With SevenNet-l3i5 (machine-learned potential), we obtain for hexagonal Ni₇Pt [P-6m2, #187] (-2.4% biaxial strain in the (0001) plane) an energy relative to the unstrained cell of 16.69 meV/atom and a mean in-plane stress, positive in tension of -10.52 GPa.
With SevenNet-l3i5 (machine-learned potential), we obtain for trigonal Mn₂HfPb₃O₉ [P-3m1, #164] a lowest optical phonon at the zone centre (negative if imaginary) of -88.11 cm⁻¹.
Measurements on Cr2Te3 (trigonal, Cr-deficient NiAs-type, P-31c) find an ordered moment of 2.6 μB (for Cr, neutron diffraction). Calculations on rhombohedral Cr₂Te₃ [R-3, #148] with AM05 yield a density of states within about 0.2 eV of the Fermi level of 0.339 states/eV per atom, a spin polarisation near the Fermi level of 80.45 % and a largest spin moment on one atom of 3.302 μB.
With r2SCAN, we obtain for monoclinic Al₅IrTa₂ [C2/m, #12] a density of 9.083 g/cm³, a mean distance to the nearest neighbour of 2.760 Å, a lattice constant a of 9.780 Å, a lattice constant b of 5.613 Å, a lattice constant c of 5.521 Å and a β of the conventional cell of 123.8 °.